{"compound": "potassium sodium aluminum antimonide KNaAl₂Sb₈", "space_group": "Pm", "method": "AMSET without the carriers' screening of phonons (r2SCAN's bands fitted to HSE06's, with spin-orbit coupling)", "thermoelectric power from AMSET for 10¹⁹ electrons/cm³ at 600 K [μV K⁻¹]": -204, "electron POP scattering rate at 600 K (undoped crystal) [per ps]": 53.9, "fraction of electron scattering due to polar phonons in the pure crystal at 600 K [%]": 91, "electron conductivity σn at 600 K (10¹⁹ electrons/cm³, AMSET) [S/cm]": 301}
{"compound": "Sb₂SeS₂", "space_group": "Pnma", "method": "r2SCAN+rVV10", "E_f [eV/atom]": -0.3}
{"compound": "Ba₃Sn₂O₅S₂", "space_group": "P4/mmm", "method": "r2SCAN+rVV10", "vertical energy gap from the conduction band edge to the next band up [eV]": 1.06, "closest approach in energy of the top valence band to the next lower band around the VBM [eV]": 0.00, "effective hole mass mh* along the direction of smallest mass [m₀]": 0.64, "energy separation between the VBM and the opposite-spin valence band edge [eV]": 0.00, "VB1–VB2 splitting at the VBM [eV]": 0.00}
{"compound": "ZrF₄·3H₂O", "space_group": "P1̄", "method": "r2SCAN+rVV10", "computed Eg [eV]": 6.2}
{"compound": "bismuth copper oxide Bi₂CuO₄", "space_group": "P4/ncc", "method": "r2SCAN+U", "largest site-resolved magnetic moment [μB]": 0.65, "net magnetization [T]": 0.00, "energy advantage of parallel spin alignment over the best alternative arrangement [meV per magnetic atom]": -7, "experiment": "ordered moment 0.93 μB (for Cu, 1.5 K, neutron powder diffraction)"}
{"compound": "indium telluride InTe", "space_group": "P6₃/mmc", "system": "temperature: 600, bands: hse06, carriers: holes, doping: 19", "method": "strained cells' stresses (r2SCAN+rVV10)", "longitudinal elastic stiffness given to AMSET [GPa]": 40}
{"compound": "La₂AcTaNb₂O₁₂", "space_group": "Cc", "method": "r2SCAN", "magnetic moment [μ_B/atom]": 0.0}
{"compound": "keatite (SiO2)", "space_group": "P43212", "method": "r2SCAN", "static dielectric constant ε0": 4, "experiment": "SiO2 (amorphous): static permittivity 3.78 (298 K)"}
{"compound": "Y4CuGa12", "space_group": "Im-3m", "method": "r2SCAN", "redness minus yellowness (a* − b*)": -1.0}
{"compound": "BiCoO(PO₄)", "space_group": "P2₁/c", "method": "r2SCAN+U", "magnetic moment [μ_B/atom]": 0.0}
{"compound": "lanthanum scandium aluminum sulfide La₃ScAlS₇", "space_group": "P6₃", "method": "r2SCAN", "E_f [eV/atom]": -2.2}
{"compound": "LaCrO3", "space_group": "Pnma", "system": "temperature: 300", "method": "r2SCAN", "four-phonon scattering fraction for heat-carrying modes at 300 K from the Boltzmann transport equation with r2SCAN [%]": 6.0, "κ-weighted median phonon MFP (r2SCAN, BTE, 300 K) [nm]": 44.9}
{"compound": "CsKPdC2", "space_group": "P41212", "method": "HSE06", "computed Eg [eV]": 2.4}
{"compound": "potassium lead germanide K₄PbGe₃", "space_group": "P4̄b2", "method": "Boltzmann equation in r2SCAN", "off-diagonal share of κ_lat at 300 K with the r2SCAN meta-GGA [%]": 62, "ratio of maximum to minimum directional lattice thermal conductivity at 300 K from the Boltzmann transport equation with the r2SCAN functional": 1.22, "minimum principal component of κph(300 K) from the BTE at the r²SCAN level [W/(m·K)]": 0.22, "mean relative phonon linewidth at 300 K (r2SCAN) [%]": 6.7, "directionally averaged lattice thermal conductivity κL at 300 K from the r2SCAN phonon BTE [W/(m·K)]": 0.25}
{"compound": "Na₂BaGaAlO₂N₂", "space_group": "P2/m", "method": "LDA", "computed Eg [eV]": 1.6}
{"compound": "TiRuO4", "space_group": "Cmmm", "method": "r2SCAN", "largest site-resolved magnetic moment [μB]": 1.05, "net magnetization [T]": 0.00, "magnitude of the spin polarization at the Fermi level [%]": 0.00, "energy advantage of parallel spin alignment over the best alternative arrangement [meV per magnetic atom]": -84}